First-principles data

Crystal & Symmetry & expt. & Theory & Result \\
\hline
Na2PdCl4 & P4/m, #83 & Na2PdCl4 (P4/ncc): volume = 24.56 Å³/atom (diffraction) & DFT (PBEsol) & atomic volume 23.7 A^3/atom \\
CuHg2Se & R-3m, #166 & - & r2SCAN+rVV10 & planar-surface α_s 47 %; localised surface plasmon Q factor (−ε_1/ε_2) for 633 nm light 0.47; spectral reflectance at 633 nm 33 % \\
CsNi2Te2 & I4/mmm, #139 & - & DFT (r2SCAN) & magnetic moment 0.00 μ_B/atom \\
ordered K0.5Na0.5Te & P63/mmc, #194 & - & hybrid DFT (HSE06) & computed energy band gap 1.11 eV \\
LiAlTi2N4 & P2/m & - & DFT (r2SCAN) & crystal density 4.28 g/cm3; energy relative to competing phases 139 meV per atom; cohesive energy of the solid 5.69 eV per atom \\
ZnSiSbAs & I212121, #24 & - & r2SCAN+rVV10 & crystal density 5.00 g/cm3; cohesive energy of the solid 3.19 eV per atom \\
CaRe2O8 & P4/nnc & - & DFT (r2SCAN) & computed energy band gap 4.48 eV \\
ZnFe7O8 & P-1 & - & r2SCAN+U & atomic volume 10.2 A^3/atom \\
Li4Ca3Si2N6 & C2/m, #12 & - & DFT (r2SCAN) & computed direct gap E_g^dir 2.84 eV \\
MoO3 & I23, #197 & MoO3 (orthorhombic layered, Pnma): band gap = 3.0 eV & hybrid DFT (HSE06) & computed energy band gap 2.88 eV \\
YCl & P63/mmc, #194 & - & DFT (r2SCAN) & crystal density 4.65 g/cm3; energy relative to competing phases 278 meV per atom; cohesive energy of the solid 4.24 eV per atom; DOS at E_F 0.19 per eV per atom \\
YNi2Ge2 & I4/mmm & - & DFT (r2SCAN) & enthalpy of formation -0.72 eV per atom \\
Ni5Be2H2 & I4/mmm, #139 & - & DFT (PBEsol) & phonon-limited resistivity along the most conductive direction at room temperature 4.83 μΩ·cm; electrical resistivity anisotropy ratio (max/min) 1.99; resistivity due to phonon scattering at 77 K, calculated with Ziman's formula 0.54 μΩ·cm; phonon-limited TCR at room temperature 0.473 % per K; electron momentum relaxation time at room temperature (Drude model) 36.1 fs; ħω_p (PBEsol) 4.84 eV \\
RbNbMoO6 & Ima2, #46 & - & DFT (r2SCAN) & crystal density 4.36 g/cm3; energy relative to competing phases 12 meV per atom; cohesive energy of the solid 5.80 eV per atom \\
AgCuS & Cmcm, #63 & volume = 18.00 Å³/atom (diffraction) & DFT (r2SCAN) & atomic volume 18.3 A^3/atom \\
TlPbF3 & R3c, #161 & - & hybrid DFT (HSE06) & computed direct gap E_g^dir 5.02 eV; crystal density 7.41 g/cm3; energy relative to competing phases 16 meV per atom \\